First-principles data

- CoPtNi₂Si₄ in P2₁/m, No. 11, (1 0 0) surface plane, 7.7 Å slab: GGA-PBEsol work function 5.13 eV
- WGeSi in I4mm, No. 107, (1 1 0) surface plane, 11.6 Å slab: GGA-PBE electronic density of states near the Fermi level (within about 0.2 eV) 0.627 states/eV per atom
- ZrTiNbN₃ in Imm2, No. 44: r2SCAN+rVV10 electronic density of states near the Fermi level (within about 0.4 eV) 0.389 states/eV per atom
- Co3Pt5GeSi7 in Pm, Al substituting for Si (site 5 of 7), 7.14% Al: GGA-PBEsol electronic density of states near the Fermi level (within about 0.4 eV) 0.254 states/eV per atom
- LaPtIn in P-62m: TPSS (remark: doubtful: it includes the strain energy of another functional's geometry) formation energy -0.95 eV atom⁻¹
- ordered MgS₀.₂₅Te₀.₇₅ in P3m1, No. 156, Se incorporated on the Te sublattice (Se(Te)) (site 3 of 3), 1 out of 12: GGA-PBE calculated HOMO-LUMO energy gap ΔEHL 1.815 eV
- ordered Zr₀.₅Ti₀.₅GeSi in F222, No. 22, neutral Zr antisite on the Ge site (Zr(Ge)), 36-atom supercell, referenced to the pure elements: GGA-PBE E_form 0.88 eV
- rutile (TiO₂): RPBE calculated direct gap Eg,dir 1.922 eV [experimental value: smallest direct gap 3.2 eV (rutile)]
- PdPb₂Sn₂ in P2/c, No. 13, (1 0 0) surface plane, 6.0 Å slab: GGA-PBE γ_surf 0.21 J m-2
- PtCu in R-3m, No. 166, (10-11) surface plane, 4.6 Å slab: SevenNet-0 (machine-learned potential) γ_surf 1.52 J m-2
- Sn₂GeSe₆ in C2/m, No. 12: r2SCAN+D3(BJ) mean atomic volume 25.1 Å³/atom
- CeFeCoP₂ in I-4m2, No. 119, (1 0 0) surface plane, 7.5 Å slab: GGA-PBE (remark: doubtful) mean nearest-neighbour (NN) spacing 2.327 Å, distance between the top and bottom atomic planes of the slab 5.985 Å, minimum nearest-neighbour distance 2.162 Å
- ordered NaMnAs₀.₅Sb₀.₅ in P4mm, No. 99, Zr incorporated on the Na sublattice (Zr(Na)) (9-fold site), 1 out of 8: GGA-PBE (remark: doubtful: the moment doesn't fit the electron count, so bands are partly filled on this k-mesh) net spin magnetic moment per cell 0.872 Bohr magnetons, maximum spin magnetic moment on a single atom 3.900 Bohr magnetons
- GaAlNAs in Pmm2, C substituting for N, 25% C: PBE+D3(BJ) electronic density of states near the Fermi level (within about 0.4 eV) 0.179 states/eV per atom
- LaTeCl in Pnma, No. 62: r²SCAN lattice parameter a 8.000 Å, length of lattice vector b 4.540 Å, unit cell dimension c 9.466 Å [experimental value: a = 7.952, b = 4.508, c = 9.404 Å (X-ray diffraction, on the paper's own axes)]
- VTaC2 in R-3m, (10-10) surface, 4.4 Å film: PET-MAD-S 1.6 (machine-learned potential) γ_surf 3.77 J m-2
- HfO2 in Pbca, (001) surface, 15.1 Å film: SevenNet-l3i5+D3(BJ) (machine-learned potential) γ_surf 1.95 J m-2
- W5Mo2 in Fmmm, (100) surface, 7.9 Å film: GGA-PBE γ_surf 3.78 J m-2
- ordered In₀.₅Ga₀.₅N, (11-20)-cut slab, approximately 8 Å thick, indexed in the unit cell of the ordered structure: GGA-PBE electron affinity 4.49 eV
- W2B in I4/mcm, neutral W vacancy, 24-atom cell, B-rich: r²SCAN E_form 2.30 eV
- ordered Sn₀.₅Ge₀.₅ in P6₃mc, No. 186, (10-10) surface plane, 11.2 Å thick hydrogen-passivated film: LDA calculated direct gap Eg,dir 0.329 eV
- Mg2CuZnO4 in Pmmm: MACE-MPA-0 (machine-learned potential) formation energy -1.91 eV atom⁻¹
- CdAl₂S₄ in C2, No. 5: mBJ (remark: doubtful) hole effective mass (harmonic mean over directions) 2.109 m_0
- TiSiO₄ in Pmn2₁, No. 31, (0 1 0) surface plane, 9.0 Å slab: optB86b-vdW electron affinity 4.93 eV